Calculated properties

With r²SCAN, we obtain for Ge substituting for Si in SiO2 [C2/c] (1 in 12) a unit-cell edge length a of 8.937 Å, a lattice parameter b of 4.889 Å, a c of 8.661 Å, an avg. dopant–NN distance (4 neighbors) of 1.731 Å and a volumetric strain based on volume per atom of 0.440 %.
With r2SCAN+D3(BJ), we obtain for an iodine-for-tellurium substitution (ITe) in Hf$_{2}$S$_{2}$SeTe [P3m1] (1 in 4) a unit-cell edge length a of 3.731 Å, a c of 12.44 Å, an avg. dopant–NN distance (3 neighbors) of 2.933 Å and a volumetric strain based on volume per atom of -0.348 %.
Calculations on Sn substituting for Sb (site 1 of 5) in Ga2Al3Sb5 [Cm] (1 in 15) with r²SCAN yield a unit-cell edge length a of 7.559 Å, a lattice parameter b of 4.368 Å, a c of 17.92 Å, an avg. dopant–NN distance (4 neighbors) of 2.635 Å and a volumetric strain based on volume per atom of 0.002 %.
Calculations on Ti3C2F [P-4m2] with GGA-PBEsol yield a unit-cell edge length a of 2.901 Å and a c of 8.006 Å.
Calculations on MgO$_{6}$V$_{2}$ [C2/m] with GGA-PBEsol yield a unit-cell edge length a of 9.877 Å, a lattice parameter b of 3.463 Å, a c of 6.998 Å, a ρ$_{calc}$ of 3.114 g/cc, an average nearest-neighbor distance of 1.736 Å and an angle β between the conventional lattice vectors a and c of 98.14 deg. When it is measured, a = 9.296, b = 3.5, c = 6.741 Å (monoclinic brannerite-type, powder XRD, on the paper's own axes).
With GGA-PBE, we obtain for a lead-for-lithium substitution ($\mathrm{Pb_{Li}}$) in LiNiO$_{4}$V [Cmcm] (1 in 4) a unit-cell edge length a of 5.669 Å, a lattice parameter b of 8.769 Å, a c of 6.491 Å, an avg. dopant–NN distance (4 neighbors) of 2.400 Å and a volumetric strain based on volume per atom of 8.022 %.
With GGA-PBE, we obtain for SnGeSi4 [Imm2] a unit-cell edge length a of 4.034 Å, a lattice parameter b of 4.039 Å, a c of 17.17 Å, a ρ$_{calc}$ of 3.606 g/cc, an average nearest-neighbor distance of 2.446 Å and a d$_{min}$ (non-H atoms only) of 2.405 Å.
With GGA-PBE, we obtain for NbS$_{2}$Se$_{2}$Tl$_{3}$ [Fmm2] a unit-cell edge length a of 10.80 Å, a lattice parameter b of 11.55 Å and a c of 7.955 Å.
With GGA-PBEsol, we obtain for AgGaSSe [Cc] a unit-cell edge length a of 8.188 Å, a lattice parameter b of 8.208 Å, a c of 6.745 Å, a ρ$_{calc}$ of 5.269 g/cc, an average nearest-neighbor distance of 2.383 Å and an angle β between the conventional lattice vectors a and c of 126.6 deg.
Calculations on ZnSiN2 [R-3m] with GGA-PBEsol yield a unit-cell edge length a of 2.821 Å, a c of 14.90 Å, a ρ$_{calc}$ of 5.894 g/cc, an average nearest-neighbor distance of 1.986 Å and a Si–neighbour distance averaged over the 6 closest atoms of 1.916 Å.
With GGA-PBEsol, we obtain for γ-TiCu [P4/nmm] a unit-cell edge length a of 3.082 Å, a c of 5.843 Å, a ρ$_{calc}$ of 6.668 g/cc, an average nearest-neighbor distance of 2.569 Å and a shortest interatomic distance of 2.529 Å. In the lab, it shows a = 3.12, c = 5.9 Å (γ, B11). In the lab, TiCu (amorphous) shows a density of 6.25 g/cm³.
Calculations on BIBO (B$_{3}$BiO$_{6}$) with r²SCAN yield a unit-cell edge length a of 7.129 Å, a lattice parameter b of 5.030 Å and a c of 6.544 Å. As measured, it has a = 7.116, b = 4.993, c = 6.508 Å (monoclinic, crystal structure from earlier work, on the paper's own axes).